Task: estimate the RPBE result for Ta5Ge3 [I4/mcm].
Answer: atomic volume 17.1 Å3/atom

Q: What does r²SCANh give for monoclinic CuF2?
A: The atomic volume is 11.4 Å3/atom.
Experiment gives it a volume of 11.57 Å³/atom (diffraction).

Q: What does BEEF-vdW give for trippkeite CuAs2O4?
A: The atomic volume is 17.1 Å3/atom.
In the lab, CuAs2O4 (P42/mbc) shows a volume of 14.69 Å³/atom (diffraction).

Q: What does B3LYP give for LaB4 [P4/mbm]?
A: The atomic volume is 11.3 Å3/atom.
Experimentally, LaB4 (P4/mbm) has a volume of 11.21 Å³/atom (diffraction).

Task: estimate the PBE0 result for AlB2-type ZrB2 [P6/mmm].
Answer: atomic volume 10.2 Å3/atom
Measurements on it find a volume of 10.18 Å³/atom (diffraction).

Q: What does vdW-DF3-opt2 give for TaCl3 [C2/m]?
A: The atomic volume is 22.7 Å3/atom.
In the lab, TaCl3 (Fd-3m) shows a volume of 41.17 Å³/atom (diffraction).

Q: What does revPBE give for pyrite-type PtAs2?
A: The atomic volume is 18.8 Å3/atom.
In experiments on it, the volume is 17.70 Å³/atom (diffraction).

Q: What does PET-OMATPES (a learned potential that was trained on r²SCAN), at its own relaxed structure and not DFT's give for α-P4S3?
A: The atomic volume is 26.4 Å3/atom.
When it is measured, the volume is 24.29 Å³/atom (diffraction).

Task: estimate the rVV10 result for InPS4 [I-4].
Answer: atomic volume 24.7 Å3/atom
In experiments on InPS4 (I-4), the volume is 23.87 Å³/atom (diffraction).

Q: What does HSEsol give for MgCu2-type YFe2?
A: The atomic volume is 17.0 Å3/atom.

Task: estimate the rVV10 result for GdAlO3 perovskite [Pnma].
Answer: atomic volume 10.8 Å3/atom
Measurements on GdAlO3 (Pnma) find a volume of 10.38 Å³/atom (295 K, diffraction).

Q: What does HSE06 give for vacancy-ordered double perovskite Cs2SnBr6?
A: The atomic volume is 38.5 Å3/atom.

Task: estimate the rev-vdW-DF2 result for Na2In2GeS6 [Cc].
Answer: atomic volume 25.4 Å3/atom
Measurements on Na2In2GeS6 (Cc) find a volume of 25.07 Å³/atom (293 K, diffraction).

Q: What does MS2 give for VCl3 [R-3]?
A: The atomic volume is 24.8 Å3/atom.
Experimentally, VCl3 (R-3) has a volume of 22.62 Å³/atom (diffraction).

Task: estimate the r²SCAN+D4 result for pyrite-type RhSe2.
Answer: atomic volume 18.2 Å3/atom
In the lab, RhSe2 (Pa-3) shows a volume of 17.84 Å³/atom (diffraction).

Task: estimate the rev-vdW-DF2 result for cubic BaZrO3 [Pm-3m].
Answer: atomic volume 14.9 Å3/atom
Experiment gives it a volume of 14.73 Å³/atom (diffraction).

Q: What does SCAN give for V6O13 [C2/m]?
A: The atomic volume is 11.3 Å3/atom.
When it is measured, the volume is 11.49 Å³/atom (diffraction).

Q: What does rVV10 give for delafossite CuInO2 [R-3m]?
A: The atomic volume is 14.4 Å3/atom.
Experiment gives CuInO2 (R-3m) a volume of 13.60 Å³/atom (diffraction).

Task: estimate the LDA result for rock-salt LiCl.
Answer: atomic volume 15.3 Å3/atom
In the lab, it shows a volume of 17.00 Å³/atom (diffraction).

Q: What does rVV10 give for Ba4Ag3Ge20 [Pm-3n]?
A: The atomic volume is 25.3 Å3/atom.
When it is measured, the volume is 23.59 Å³/atom (diffraction).

Q: What does r²SCAN-L give for defect chalcopyrite CdGa2S4 [I-4]?
A: The atomic volume is 22.9 Å3/atom.
In the lab, it shows a volume of 22.37 Å³/atom (diffraction).

Task: estimate the HSE06 result for HfAu3 [Pmmn].
Answer: atomic volume 18.0 Å3/atom

Q: What does BLYP give for spinel CdIn2O4 [Fd-3m]?
A: The atomic volume is 14.9 Å3/atom.
Experiment gives it a volume of 13.75 Å³/atom (diffraction).

Q: What does revPBE+D3 give for AlB2-type VB2?
A: The atomic volume is 7.5 Å3/atom.
In experiments on VB2 (P6/mmm), the volume is 7.82 Å³/atom (diffraction).

Task: estimate the r²SCANh result for pyrite-type SiAs2.
Answer: atomic volume 18.3 Å3/atom
As measured, SiAs2 (Pa-3) has a volume of 18.21 Å³/atom (diffraction).

Task: estimate the optB86b-vdW result for GaNb4S8 [F-43m].
Answer: atomic volume 19.1 Å3/atom
Experimentally, GaNb4S8 (F-43m) has a volume of 19.15 Å³/atom (50 K, diffraction).

Q: What does HSE06+D3 give for Cs2TlAgBr6 [Fm-3m]?
A: The atomic volume is 33.3 Å3/atom.

Q: What does r2SCAN give for Cs2SnP2Se6 [P21/c]?
A: The atomic volume is 34.7 Å3/atom.
In experiments on it, the volume is 32.97 Å³/atom (293 K, diffraction).

Task: estimate the HSE06 result for Tl2Te3 [Cc].
Answer: atomic volume 37.0 Å3/atom
Experimentally, it has a volume of 32.91 Å³/atom (diffraction).

Task: estimate the r²SCAN0 result for iron pyrite (FeS2).
Answer: atomic volume 13.6 Å3/atom
In experiments on it, the volume is 13.25 Å³/atom (295 K, diffraction).

Q: What does r²SCAN+rVV10 give for TlAgSe2 [P-31m]?
A: The atomic volume is 27.6 Å3/atom.
Experimentally, it has a volume of 28.01 Å³/atom (diffraction).

Q: What does LDA give for Nowotny–Juza LiZnP?
A: The atomic volume is 14.6 Å3/atom.
In the lab, it shows a volume of 16.08 Å³/atom (diffraction).